Simulation summary

Task: estimate the r²SCAN+rVV10 result for L12 Pt₃Sc in No. 221.
Answer: bulk modulus K 228 GPa

Q: What does r²SCAN+D4 give for Zr₂PSe₂ in No. 186?
A: The atomic volume is 22.8 A^3/atom.

Q: What does HSEsol give for barium thiocyanate (Ba(SCN)₂) in No. 15?
A: The calculated VBM–CBM gap is 5.04 eV.

Q: What does r²SCAN give for CuBaSeF in No. 129?
A: The atomic volume is 20.4 A^3/atom.

Task: estimate the r²SCAN result for the (201) surface of BiInTi₆ in No. 200.
Answer: work function 3.96 eV

Q: What does r²SCAN give for GdCl3 in P63/m (remark: the magnetic order is undecided)?
A: The maximum on-site magnetic moment is 6.98 μB, the saturation magnetic polarisation J_s is 0.83 T and the ferromagnetic stabilization energy relative to the lowest competing magnetic order is 0.0 meV per magnetic atom.
Experimentally, it has a saturation magnetisation of 0.845 T (extrapolated to 0 K).

Q: What does r²SCAN+rVV10 give for Sm₂O₂Te in No. 139?
A: The atomic volume is 20.1 A^3/atom.
Experimentally, it has a volume of 20.23 Å³/atom (diffraction).

Q: What does the study of adsorption in HSE06 (starting from r²SCAN's structures) give for the (121) surface of strontium hafnate (SrHfO₃) in No. 62?
A: The E_ads(H) from HSE06 is 0.666 eV.

Task: estimate the RPBE result for the (10-10) surface of V4Al2CN in P-3m1 (remark: on (10−10), next to Al and V).
Answer: DFT-RPBE CO dissociation barrier starting from the gas-phase molecule 0.25 eV, ΔE‡(CO* dissociation, RPBE) 1.48 eV, CO dissociation TS energy (RPBE) 0.25 eV and final-state energy E_FS for CO dissociation (adjacent fragments, RPBE) -1.65 eV

Task: estimate the r²SCAN result for YFeB2 in Pnma.
Answer: calculated VBM–CBM gap 0.00 eV

Task: estimate the r²SCAN+rVV10 result for the (310) surface of Tl9SmTe6 in I4/m (remark: perhaps lowered by a distortion).
Answer: surface energy per unit area 0.37 J m⁻²

Q: What does r²SCAN give for the (112) surface of ZrAl2Ge in I4/mmm?
A: The work function is 4.27 eV.